Benchmark for C10H18O4 (P-1)

Volume: calculated: r²SCAN+rVV10 7.94 Å³/atom | measured: 9.25 Å³/atom (210 K, diffraction); 8.50 Å³/atom (90 K, diffraction)